[rev-vdW-DF2] Al₂Fe₃Si₄ [No. 63]: mean atomic volume = 12.4 A^3/atom [observed: volume = 12.81 Å³/atom (293 K, diffraction)]
[r2SCANh] rock-salt CaS [Fm-3m]: mean atomic volume = 23.1 A^3/atom [observed: volume = 23.03 Å³/atom (diffraction)]
[r2SCAN meta-GGA] Ca(OH)2 [P-3m1]: heat of formation = -2.01 eV/atom [observed: formation enthalpy = -235.5 kcal/mol, or -2.042 eV/atom (CdI2 type, 298 K)]
[B3LYP] SrBi2Nb2O9 [Cmc21] (remark: the highest of several in any direction): ωLO(Γ) = 875 1/cm
[optB88-vdW] monoclinic germanium phosphide [No. 12]: mean atomic volume = 21.7 A^3/atom [observed: volume = 20.75 Å³/atom (90 K, diffraction)]
[DFT (PBE)] Ag₂Sc [No. 139]: a-axis lattice constant = 3.569 Å, unit-cell edge length c = 8.965 Å [observed: a = 3.519, c = 8.992 Å (MoSi2 type)]
[PBEsol, harmonic, on the crystal relaxed again in that] bismuth telluride iodide [No. 156]: highest zone-center phonon frequency with LO-TO splitting = 152 1/cm
[rev-vdW-DF2] Pb₅S₂I₆ [No. 12]: mean atomic volume = 36.0 A^3/atom [observed: volume = 35.26 Å³/atom (diffraction)]